HfTiTa2N4 in P2/m by DFT-PBE => DOS within ~0.4 eV of EF 0.401 states/eV per atom
Pt2GeSi in Pmc21 by DFT (LDA) => DOS within ~0.4 eV of EF 0.260 states/eV per atom
Co-Pd compound CoPd in P-6m2 by PBE+D2 => DOS within ~0.4 eV of EF 1.090 states/eV per atom, spin polarisation of the electronic states near the Fermi level -73.31 %, largest local spin magnetic moment μ_spin 1.957 μ_B [experimental value: CoPd (alloy, Fm-3m): ordered moment = 2 μB (for Co, neutron diffuse scattering)]
tin antimonide in P6/mmm, 1:1 superlattice by revPBE => DOS within ~0.4 eV of EF 0.567 states/eV per atom
FeNiB2 (iron nickel boride) in Pmn21 by DFT (LDA) => DOS within ~0.4 eV of EF 0.487 states/eV per atom
Fe2MnCoPd2Ni2 in Pmmm, 1:1 superlattice by LAK => DOS within ~0.4 eV of EF 0.542 states/eV per atom, spin polarisation of the electronic states near the Fermi level -53.92 %, largest local spin magnetic moment μ_spin 3.726 μ_B
Co-Ag-Zn compound Co2AgZn in C2/m by DFT (LDA) => DOS within ~0.4 eV of EF 1.129 states/eV per atom, spin polarisation of the electronic states near the Fermi level -54.94 %, largest local spin magnetic moment μ_spin 1.306 μ_B
KLaRu2O6 in P4/mmm by PW91 => DOS within ~0.4 eV of EF 0.642 states/eV per atom, spin polarisation of the electronic states near the Fermi level 2.02 %
Ni2GeSi in P21/m by SCAN => DOS within ~0.4 eV of EF 0.294 states/eV per atom
ZrMoN2 (zirconium molybdenum nitride) in P-6m2 by TPSS => DOS within ~0.4 eV of EF 0.279 states/eV per atom
FeNiSeTe in P-6m2, 2:2 superlattice by RPBE => DOS within ~0.4 eV of EF 0.988 states/eV per atom, spin polarisation of the electronic states near the Fermi level -34.81 %, largest local spin magnetic moment μ_spin 2.340 μ_B
Mn-Fe-Co-Ni compound MnFeCoNi2 in Pm, 1:1 superlattice by DFT (LDA) => DOS within ~0.4 eV of EF 1.433 states/eV per atom, spin polarisation of the electronic states near the Fermi level -16.12 %, largest local spin magnetic moment μ_spin 2.755 μ_B
rock-salt hafnium(III) nitride in Fm-3m by DFT (r2SCAN) => DOS within ~0.4 eV of EF 0.288 states/eV per atom
SnPbSSe in P3m1, 3:3 superlattice by vdW-DF-cx => DOS within ~0.4 eV of EF 0.094 states/eV per atom
Fe2Co2PdPtNi2 in R3m, 1:1 superlattice by DFT-PBEsol => DOS within ~0.4 eV of EF 1.255 states/eV per atom, spin polarisation of the electronic states near the Fermi level -65.13 %, largest local spin magnetic moment μ_spin 2.819 μ_B
SnPtSSeTe2 in P3m1, 1 + 1 superlattice by PW91 => DOS within ~0.4 eV of EF 0.400 states/eV per atom